Computed values

cinnabar HgTe
functional: PET-OMat-S (machine-learned potential)
elastic modulus C44: 11.62 GPa
Voigt-Reuss-Hill Poisson ratio ν_VRH: 0.210
v_L (polycrystal): 1.674 km/s
aggregate shear-wave velocity V_S: 1.014 km/s
Debye characteristic temperature from elastic data: 103.2 K
measured: HgTe (F-43m): Poisson's ratio 0.35 (290 K, Hill average from single-crystal stiffnesses), longitudinal speed of sound 2.76 km/s (298 K), Debye temperature 147.5 K

Ge1 Hf1 N8 Si4 (R3m)
functional: PET-MAD-S 1.6 (machine-learned potential)
elastic modulus C44: 180.2 GPa

Co3 Ge4 Mo1 (R3)
functional: MACE-MPA-0 (machine-learned potential)
elastic modulus C44: 79.30 GPa

Al2 Ba1 O6 Ti1 (P4/mmm)
functional: MACE-MPA-0+D3(BJ) (machine-learned potential)
elastic modulus C44: 77.09 GPa

BaCd2Sb2 (P-3m1)
functional: PBE
elastic modulus C44: 11.56 GPa
Voigt-Reuss-Hill Poisson ratio ν_VRH: 0.300
v_L (polycrystal): 3.111 km/s
aggregate shear-wave velocity V_S: 1.664 km/s
Debye characteristic temperature from elastic data: 171.6 K

SrSnPCl (R3m)
functional: PET-OMat-S (machine-learned potential)
remark: doubtful: it relaxed to a cell whose proportions differ from the given one's by over 8%
elastic modulus C44: 15.54 GPa

B2 AlRu (Pm-3m), on the lattice of TiRu
functional: PBEsol
elastic modulus C44: 108.0 GPa
Voigt-Reuss-Hill Poisson ratio ν_VRH: 0.259
v_L (polycrystal): 6.163 km/s
aggregate shear-wave velocity V_S: 3.514 km/s
Debye characteristic temperature from elastic data: 480.8 K
measured: unstrained AlRu (Pm-3m): Poisson's ratio 0.28 (polycrystal, experimental column of Table 8)

Pd1 Pt1 (P4/mmm), using the NiPt cell parameters
functional: EAM (force field)
elastic modulus C44: 152.3 GPa
Voigt-Reuss-Hill Poisson ratio ν_VRH: 0.416
v_L (polycrystal): 5.356 km/s
aggregate shear-wave velocity V_S: 2.034 km/s
Debye characteristic temperature from elastic data: 295.2 K